Simulation summary

DFT (r2SCAN) predicts that hexagonal BaCuP in P6<sub>3</sub>/mmc has a volume of 23 Å³/atom.

r2SCAN+rVV10 predicts that trigonal Cs<sub>2</sub>Bi<sub>2</sub>ThSe<sub>6</sub> in P-31m has a volume of 36 Å³/atom.

r2SCAN+rVV10 gives orthorhombic Rb<sub>3</sub>FeCl<sub>5</sub> in Cmcm a volume of 27 Å³/atom.

DFT (r2SCAN) gives MoN in P-6m2 a volume of 10 Å³/atom. When MoN (P63mc) is measured, the volume is 10.01 Å³/atom (diffraction).

DFT (r2SCAN) gives orthorhombic TaIrGe in Pnma a volume of 15 Å³/atom.

r2SCAN+U predicts that monoclinic K<sub>2</sub>MnV<sub>4</sub>O<sub>12</sub> in P2<sub>1</sub>/c has a volume of 16 Å³/atom. As measured, K2MnV4O12 (P21/c) has a volume of 16.13 Å³/atom (293 K, diffraction).

DFT (r2SCAN) gives monoclinic FeCo<sub>3</sub>Pt in Cm a volume of 12 Å³/atom.

DFT (r2SCAN) predicts that orthorhombic LaPtGa in Pnma has a volume of 22 Å³/atom.

rev-vdW-DF2 gives monoclinic PdCl<sub>2</sub> in C2/m a volume of 24 Å³/atom. When PdCl2 (Pnnm) is measured, the volume is 23.33 Å³/atom (diffraction).

hybrid DFT (HSE06) predicts that hexagonal RbAu<sub>2</sub>Sb in P6<sub>2</sub>22 has a volume of 46 Å³/atom.

DFT (PBE) predicts that trigonal FeCoSi in P-3m1 has a volume of 11 Å³/atom.

DFT (r2SCAN) gives FeCrO3 in R3c a volume of 10 Å³/atom.

r2SCAN+rVV10 gives rocksalt ScN in Fm-3m a volume of 11 Å³/atom. As measured, ScN (Fm-3m) has a volume of 10.94 Å³/atom (diffraction).

DFT (r2SCAN) gives tetragonal Li5SmPb2 intermetallic in I4_1/amd, #141 a volume of 20 Å³/atom.

DFT (r2SCAN) predicts that Ca2VCo2Ge5 in Ibam has a volume of 17 Å³/atom.

DFT (r2SCAN) predicts that orthorhombic GdScTa<sub>2</sub>B<sub>6</sub> in Amm2 has a volume of 11 Å³/atom.

DFT (r2SCAN) gives cubic Cu<sub>3</sub>GaHfSe<sub>4</sub> in P-43m a volume of 24 Å³/atom.

DFT (PBE) gives orthorhombic K<sub>2</sub>Pt<sub>2</sub>Zn in Ibam a volume of 30 Å³/atom.

DFT (r2SCAN) predicts that orthorhombic LaAgO<sub>3</sub> in Pbcm has a volume of 15 Å³/atom.

DFT (PBE) predicts that ilmenite-type CaSnO<sub>3</sub> has a volume of 14 Å³/atom. In experiments on CaSnO3 (R-3), the volume is 13.29 Å³/atom (diffraction).

r2SCANh predicts that CuBe3AlSe5 in P1 has a volume of 19 Å³/atom.

PBE+U predicts that monoclinic Li<sub>2</sub>FeO<sub>3</sub> in Cc has a volume of 9 Å³/atom.

DFT (r2SCAN) predicts that monoclinic OsSbTe in P2<sub>1</sub>/c has a volume of 23 Å³/atom.

r2SCAN+rVV10 gives Zr5SnSb3 in Cmcm a volume of 22 Å³/atom.

DFT (r2SCAN) predicts that orthorhombic TlNO<sub>2</sub> in Cmc2<sub>1</sub> has a volume of 18 Å³/atom.

r2SCAN+U gives Cs2KCoF6 in P-1 a volume of 19 Å³/atom.

r2SCAN+rVV10 predicts that Ba2Pt3O8 in C2/m has a volume of 15 Å³/atom.

DFT (r2SCAN) predicts that alpha-PbO<sub>2</sub> (without spin polarization) has a volume of 14 Å³/atom. Experiment gives PbO2 (Pbcn) a volume of 13.49 Å³/atom (diffraction).

hybrid DFT (HSE06) gives orthorhombic K<sub>2</sub>AuSb in Cmcm a volume of 35 Å³/atom.

DFT (r2SCAN) predicts that trigonal CsYCd<sub>2</sub>Te<sub>4</sub> in P3m1 has a volume of 38 Å³/atom.

DFT (r2SCAN) gives tetragonal RbCr<sub>2</sub>OSe<sub>2</sub> in P4/mmm a volume of 20 Å³/atom.

DFT (PBE) gives orthorhombic LaIrSi<sub>2</sub> in Cmcm a volume of 20 Å³/atom.